Calculated properties

Q: What does LDA give for orthorhombic Fe2PdPtNi4 (space group Pmm2) (1/1 superlattice)?
A: The mean density of states in a window of roughly ±0.4 eV centred on E_F is 0.963 states/eV per atom, the near-E_F spin polarization is -56.18 % and the largest single-site spin moment (m_max) is 2.942 μB.

Task: estimate the MACE-MPA-0 (machine-learned potential) result for AgNi2In (space group P4/mmm).
Answer: bulk modulus B 120 GPa

Q: What does PBEsol give for rhombohedral NbW3 (space group R-3m)?
A: The atomic volume is 16.0 Å^3/atom.

Q: What does r2SCAN give for orthorhombic Na2AuAs (space group Cmcm) (remark: doubtful: it includes the strain energy of another functional's geometry)?
A: The formation enthalpy is -0.60 eV atom⁻¹.

Q: What does PBE give for orthorhombic HfTiN (space group Pmn21)?
A: The mean density of states in a window of roughly ±0.4 eV centred on E_F is 0.501 states/eV per atom.

Task: estimate the MACE-MPA-0 (machine-learned potential) result for monoclinic HfZr2MoC2N2 (space group Cm) (1/1 superlattice).
Answer: formation enthalpy -0.76 eV atom⁻¹

Q: What does SCAN give for orthorhombic Zn2SeTe (space group Pmn21) (remark: doubtful: it includes the strain energy of another functional's geometry)?
A: The formation enthalpy is -0.60 eV atom⁻¹.

Q: What does LDA give for a 2D sheet of iron(II) bromide (bilayer, parallel stacking, Br over Fe)?
A: The mean density of states in a window of roughly ±0.2 eV centred on E_F is 1.082 states/eV per atom, the near-E_F spin polarization is -100 % and the largest single-site spin moment (m_max) is 3.441 μB.

Q: What does PET-OMAD-S+D3(BJ) (machine-learned potential) give for a 2D sheet of platinum diselenide (bilayer, one layer rotated by 180°, Se over deeper-lying Se)?
A: The bilayer binding energy is 0.837 J/m2.

Task: estimate the PBE+D3(BJ) result for a 2D sheet of Ga2TeSe (bilayer, parallel stacking, Te over Se) (remark: doubtful).
Answer: ionization potential (IP) 5.45 eV

Q: What does PBE give for tetragonal NiCuAl2 (space group P4/mmm)?
A: The computed energy band gap is 0.00 eV.

Task: estimate the PBEsol+D3 result for a sheet of InS (two layers, parallel, S over a hollow).
Answer: ionization potential (IP) 6.24 eV

Task: estimate the PBE result for cubic strontium stannate (space group Pm-3m).
Answer: theoretical density 6.123 g/cm^3, nearest-neighbor distance averaged over all atoms 2.220 Å, a 4.101 Å and average distance from Sr to its 12 nearest neighbors 2.900 Å
Experiment gives SrSnO3 (perovskite, Pnma) a density of 6.434 g/cm³ (from unit-cell volume).

Q: What does PBEsol give for alpha-iron?
A: The mean density of states in a window of roughly ±0.4 eV centred on E_F is 0.932 states/eV per atom, the near-E_F spin polarization is 35.25 %, the largest single-site spin moment (m_max) is 2.114 μB, the polarization-averaged intraband plasma energy is 7.003 eV and the (ρλ)_avg over directions is 5.110 10⁻¹⁶ Ω m².
Measurements on Fe (Im-3m) find an ordered moment of 2.22 μB (bcc, for Fe, polarised neutron diffraction) and a plasma energy of 3.94 eV (from infrared Drude fit, optical).

Q: What does PBEsol give for PbSiSnGe (space group Pm) (1 + 1 superlattice)?
A: The average distance from Ge to its 4 nearest neighbors is 2.605 Å and the average distance from Sn to its 4 nearest neighbors is 2.735 Å.

Task: estimate the PBEsol result for zinc-blende AlP (space group F-43m).
Answer: atomic volume 20.5 Å^3/atom

Q: What does vdW-DF-cx give for a 2D sheet of gallium selenide?
A: The ionization potential (IP) is 5.81 eV.

Task: estimate the PBE result for orthorhombic NaAgAuAs (space group Amm2) (1/1 superlattice).
Answer: formation enthalpy -0.20 eV atom⁻¹

Q: What does LDA give for rhombohedral Hf3Zr3C2N2 (space group R3) (1/1 superlattice)?
A: The mean density of states in a window of roughly ±0.4 eV centred on E_F is 0.571 states/eV per atom.

Task: estimate the MACE-MPA-0 (machine-learned potential) result for rhombohedral AlGaPAs (space group R3m) (1/1 superlattice).
Answer: formation enthalpy -0.46 eV atom⁻¹

Task: estimate the rSCAN result for rhombohedral PbCdSeTe (space group R3m) (remark: doubtful: it includes the strain energy of another functional's geometry).
Answer: formation enthalpy -0.53 eV atom⁻¹

Q: What does PBEsol give for orthorhombic CrNF (space group Cmmm)?
A: The mean density of states in a window of roughly ±0.4 eV centred on E_F is 0.390 states/eV per atom, the near-E_F spin polarization is 76.05 % and the largest single-site spin moment (m_max) is 2.014 μB.

Q: What does PET-OMat-S (machine-learned potential) give for alpha-germanium telluride (space group R3m)?
A: The atomic volume is 28.3 Å^3/atom.
Measurements on GeTe (Fm-3m) find a volume of 27.27 Å³/atom (diffraction).

Task: estimate the PET-OMat-S (machine-learned potential) result for orthorhombic Pb2HfTiN4 (space group Pmc21) (2/2 superlattice).
Answer: atomic volume 17.3 Å^3/atom

Task: estimate the PBEsol result for orthorhombic AlInGa2N2As2 (space group Pmm2) (2/2 superlattice).
Answer: atomic volume 17.3 Å^3/atom

Task: estimate the PBEsol result for 4H-Ag (space group P63/mmc).
Answer: a 2.872 Å, lattice parameter c 9.335 Å, theoretical density 10.75 g/cm^3, nearest-neighbor distance averaged over all atoms 2.863 Å and average distance from Ag to its 12 nearest neighbors 2.867 Å
When Ag (P63/mmc) is measured, a = 2.886, c = 10 Å (diffraction). When Ag (Fm-3m) is measured, the density is 10.5 g/cm³ (bulk).

Task: estimate the r2SCAN result for hexagonal LaYGe4 (space group P6/mmm) (1/1 superlattice).
Answer: mean density of states in a window of roughly ±0.4 eV centred on E_F 0.473 states/eV per atom

Task: estimate the PBE result for cubic TiGe (space group F-43m).
Answer: theoretical density 4.005 g/cm^3, nearest-neighbor distance averaged over all atoms 2.532 Å, a 5.846 Å and average distance from Ti to its 4 nearest neighbors 2.532 Å
When TiGe (orthorhombic, Pmm2) is measured, the density is 5.86 g/cm³.

Task: estimate the PBEsol result for trigonal IrPt (space group P-3m1) (4/4 superlattice).
Answer: theoretical density 22.03 g/cm^3, nearest-neighbor distance averaged over all atoms 2.703 Å, a 2.727 Å, lattice parameter c 18.13 Å, average distance from Ir to its 12 nearest neighbors 2.717 Å and average distance from Pt to its 12 nearest neighbors 2.770 Å

Task: estimate the MS2 result for a 2D sheet of InGaTe2 (two monolayers stacked with a 180° twist, tellurium above indium).
Answer: computed energy band gap 1.09 eV

Task: estimate the SevenNet-0 (machine-learned potential) result for Fe2Pt3PdNi2 (space group Pmm2).
Answer: bulk modulus B 180 GPa

Q: What does BLYP give for trigonal MoWN2 (space group P3m1) (2/2 superlattice)?
A: The mean density of states in a window of roughly ±0.4 eV centred on E_F is 0.373 states/eV per atom.